{"formula": "CuSbS₃", "sg": "R3̄, rhombohedral", "xc": "DD-r2SCANH with spin-orbit coupling", "theoretical band gap [eV]": 0.71}
{"formula": "NiAs₂O₆", "sg": "P3̄1m, trigonal", "xc": "HSE06", "theoretical band gap [eV]": 4.62}
{"formula": "B₂₅C₆N₂₅", "sg": "P1, triclinic", "xc": "HSE06", "theoretical band gap [eV]": 2.72}
{"formula": "YMgAlGeO₆", "sg": "C2/c, monoclinic", "xc": "r²SCAN", "theoretical band gap [eV]": 4.37}
{"formula": "Hg₃Ge₂₀Si₃", "sg": "Pm3̄n, cubic", "xc": "HSE06", "theoretical band gap [eV]": 1.25}
{"formula": "Ta₃NbO₄(AsO₄)₄", "sg": "P2₁, monoclinic", "xc": "an optimally tuned hybrid with spin-orbit coupling", "theoretical band gap [eV]": 5.94}
{"formula": "2H-WSeS", "experiment": "WSeS (P3m1): optical gap 1.84 eV (film, 1 layer, photoluminescence band centre)", "xc": "HSE06", "theoretical band gap [eV]": 1.42}
{"formula": "barium lead sulfide (BaPb₃S₄)", "sg": "Pm3̄m, cubic", "xc": "G0W0 with spin-orbit coupling", "theoretical band gap [eV]": 0.81}
{"formula": "gadolinium hafnium tantalum oxide (GdHfTaO₆)", "sg": "P2₁/c, monoclinic", "xc": "HSE06", "theoretical band gap [eV]": 5.98}
{"formula": "Li2GeI4", "sg": "R-3m", "xc": "r2SCAN+rVV10", "theoretical band gap [eV]": 2.16}
{"formula": "lanthanum magnesium silicide (La₃Mg₂Si₃)", "sg": "P6₃/mcm, hexagonal", "xc": "r2SCAN+rVV10", "theoretical band gap [eV]": 0.00}
{"formula": "Na2Sb2HTe2O12F", "sg": "Imm2", "xc": "HSE06", "theoretical band gap [eV]": 2.94}
{"formula": "Na3CrO4", "sg": "P-42m", "xc": "r²SCAN", "theoretical band gap [eV]": 0.05}
{"formula": "mercury zinc beryllium telluride (Hg₃Zn₂Be₅Te₁₀)", "sg": "C222, orthorhombic", "xc": "G0W0 with spin-orbit coupling", "theoretical band gap [eV]": 2.05}
{"formula": "calcium bismuth tantalum oxide (CaBi₂Ta₂O₉)", "sg": "Cmc2₁, orthorhombic", "xc": "HSE06", "theoretical band gap [eV]": 4.28}
{"formula": "Cu₂Cd₅ intermetallic", "sg": "Ibam, orthorhombic", "xc": "r²SCAN", "theoretical band gap [eV]": 0.00}
{"formula": "Na₂LiBa₄AgTe₄F₄", "sg": "P4̄m2, tetragonal", "xc": "HSE06", "theoretical band gap [eV]": 2.30}
{"formula": "HgZn₂Si₈P₂", "sg": "P3̄m1, trigonal", "xc": "HSE06", "theoretical band gap [eV]": 0.68}
{"formula": "MgNiAl₆V₆O₂₄(AsO₄)₂", "sg": "R3, rhombohedral", "xc": "HSE06", "theoretical band gap [eV]": 2.14}
{"formula": "yttrium aluminum carbide (Y₂Al₂C₃)", "sg": "R3̄m, rhombohedral", "xc": "HSE06", "theoretical band gap [eV]": 0.24}
{"formula": "TlZr2AsSe2", "sg": "P-3m1", "xc": "r2SCAN+rVV10", "theoretical band gap [eV]": 0.00}
{"formula": "AlBO₃", "sg": "C2/c, monoclinic", "xc": "HSE06", "theoretical band gap [eV]": 8.67}
{"formula": "Ca₃ScAlSiS₈", "sg": "P2₁/c, monoclinic", "xc": "HSE06", "theoretical band gap [eV]": 3.18}
{"formula": "CsAlTiO4", "sg": "Pna21", "xc": "HSE06", "theoretical band gap [eV]": 6.22}